[GFN1-xTB (tight binding)] CoNiSi₄ (space group P4/mmm, no. 123), biaxially strained by -3% in the (001) plane: V/N = 14.2 Å^3/atom
[AM05] Sr2HfTaO6 (space group I4/m): V/N = 13.3 Å^3/atom
[PET-OMat-S (machine-learned potential)] MnFe₂CoNi₈ (space group P4/mmm, no. 123): V/N = 11.1 Å^3/atom
[DFT-PBEsol] rock-salt LaSe: V/N = 27.8 Å^3/atom; vs lab value: volume = 27.60 Å³/atom (diffraction)
[DFT-PBE] WTiC₂ (space group R3̄m, no. 166): V/N = 10.3 Å^3/atom
[GFN1-xTB (tight binding)] TiPtSe4 (space group P-3m1) (remark: doubtful: it relaxed to a cell whose proportions differ from the given one's by over 8%): V/N = 18.9 Å^3/atom
[MACE-MPA-0+D3(BJ) (machine-learned potential)] MgZnO2 (space group Pmma), -2% biaxial strain in the (100) plane: V/N = 11.1 Å^3/atom
[PET-OMat-S (machine-learned potential)] Sn2GeSi3N8 (space group Pm), -1% biaxial strain in the (010) plane: V/N = 12.6 Å^3/atom
[DFT-PBE] ZrGe₂SiO₈ (space group C2, no. 5), biaxially strained by +1.5% in the (001) plane: V/N = 18.2 Å^3/atom
[PBE+rVV10L] Mo (space group Im-3m), at 10 GPa: V/N = 15.1 Å^3/atom; vs lab value: Mo (Im-3m) at ambient pressure: volume = 15.58 Å³/atom (diffraction)
[vdW-DF2] CdS (space group Cmcm, no. 63): V/N = 25.3 Å^3/atom; vs lab value: CdS (F-43m): volume = 24.81 Å³/atom (diffraction)
[DFT-r2SCAN] TaTiNb₂Cu₄ (space group P4mm, no. 99), pressure: 8 GPa: V/N = 14.2 Å^3/atom
[SevenNet-0 (machine-learned potential)] MgZnSnO₄ (space group Imma, no. 74), biaxially strained by +2% in the (001) plane: V/N = 12.3 Å^3/atom
[rigid-ion Morse (force field)] BaSrZr₂O₆ (space group P4/mmm, no. 123), biaxially strained by +0.75% in the (001) plane: V/N = 14.8 Å^3/atom
[DFT (LDA)] Si2CGe (space group P-4m2), -2% biaxial strain in the (001) plane: V/N = 14.2 Å^3/atom
[DFT-PBEsol] Mg₃ZnTe₄ (space group Cmmm, no. 65), uniaxial [001] strain of +1.5%: V/N = 25.5 Å^3/atom
[DFT-PBEsol] HfTiO₄ (space group R3̄m, no. 166): V/N = 9.8 Å^3/atom
[MACE-MPA-0 (machine-learned potential)] MgS (space group P6₃mc, no. 186), uniaxial [11̄00] strain of -1.5%: V/N = 23.1 Å^3/atom; vs lab value: unstrained MgS (Fm-3m): volume = 17.61 Å³/atom (diffraction)
[DFT-PBEsol] rhombohedral Ba₂BiTaO₆: V/N = 15.5 Å^3/atom
[DFT-PBEsol] ZnIn₂Se₄ (space group Aem2, no. 39), biaxially strained by -1.2% in the (001) plane: V/N = 26.2 Å^3/atom; vs lab value: unstrained ZnIn2Se4 (I-4): volume = 26.60 Å³/atom (diffraction)
[DFT-PBE] ScYAlInO₆ (space group R3, no. 146): V/N = 13.2 Å^3/atom
[r²SCAN+rVV10] W₂Mo₂Se₃Te₅ (space group Pm, no. 6), uniaxial [010] strain of +1%: V/N = 24.4 Å^3/atom
[PET-MAD-S 1.6 (machine-learned potential)] Ir₂Pd₂AlAs (space group P4mm, no. 99): V/N = 15.6 Å^3/atom
[CHGNet 0.3.0 (machine-learned potential)] rutile TaO₂, pressure: 6 GPa: V/N = 11.7 Å^3/atom; vs lab value: TaO2 (I41/a) at ambient pressure: volume = 11.31 Å³/atom (diffraction)